r2SCAN+D3(BJ) gives HfV2S3Se3 (space group P3m1) a formation energy of -1.17 eV per atom.
HSE06 predicts that Ti6Al3CN2 (space group C2/m) has a formation energy of -1.08 eV per atom.
PBEsol predicts that FrRb2Ag3Sb2 (space group R-3m) has a formation energy of -0.30 eV per atom.
r2SCAN+rVV10 gives BaPtBiO6 (space group P312) a formation energy of -1.35 eV per atom.
r2SCAN predicts that HIrSSe (space group R3m, no. 160) has a formation energy of -0.34 eV per atom.
PET-OMAD-S (machine-learned potential) predicts that Zr5HfAs8 (space group I-4, no. 82) has a formation energy of -0.96 eV per atom.
AM05 predicts that CdMgS2 (space group R3m, no. 160) has a formation energy of -0.97 eV per atom.
rev-vdW-DF2 gives Hf2BC (space group Amm2, no. 38) a formation energy of -0.56 eV per atom.
r2SCAN+rVV10 gives TaWNb2S8 (space group P3m1) (remark: doubtful: it includes the strain energy of another functional's geometry) a formation energy of -1.18 eV per atom.
PET-OMat-S (machine-learned potential) gives β-yttrium trialuminide a formation energy of -0.43 eV per atom. Experimentally, YAl3 (P63/mmc) has a formation enthalpy of -185.6 kJ/mol (Calvet calorimetry).
PBEsol gives Ag3Ti (space group P63/mmc, no. 194) a formation energy of 0.10 eV per atom.
WC gives ZrMg2O4 (space group C2/m, no. 12) (remark: doubtful: it includes the strain energy of another functional's geometry) a formation energy of -3.01 eV per atom.
r2SCAN gives Rh2Pt5Ni (space group I4/mmm, no. 139) a formation energy of -0.04 eV per atom.
r2SCAN gives Zr2Lu2O7 (space group C2/m, no. 12) a formation energy of -3.69 eV per atom.
HSE06 gives Ir2YGeP (space group I4mm, no. 107) (remark: doubtful: it includes the strain energy of another functional's geometry) a formation energy of -1.02 eV per atom.
HSE06 gives scandium orthotantalate (space group I-4m2, no. 119) a formation energy of -3.34 eV per atom.
HSE06 gives Al5Ni4Ta (space group P4/mmm, no. 123) (remark: doubtful: it includes the strain energy of another functional's geometry) a formation energy of -0.65 eV per atom.
r2SCAN+D3(BJ) gives Mg2CdZn2O5 (space group I-4m2) (remark: doubtful: it includes the strain energy of another functional's geometry) a formation energy of -2.03 eV per atom.
PET-OMat-S (machine-learned potential) predicts that Al2MnY (space group Cmcm, no. 63) has a formation energy of -0.32 eV per atom.
r2SCAN predicts that Rb4HFBr2 (space group P2/m, no. 10) has a formation energy of -1.78 eV per atom.
optPBE-vdW gives Hf2SnSe4Te2 (space group C2/m) a formation energy of -0.82 eV per atom.
MACE-MPA-0 (machine-learned potential) gives Cu2NiMn (space group I-4m2, no. 119) a formation energy of -0.02 eV per atom.
r2SCAN predicts that AlGa3AsP3 (space group Pmm2, no. 25) has a formation energy of -0.55 eV per atom.
PET-MAD-S 1.6 (machine-learned potential) predicts that BaSr3SiGe3 (space group Pmm2) has a formation energy of -0.69 eV per atom.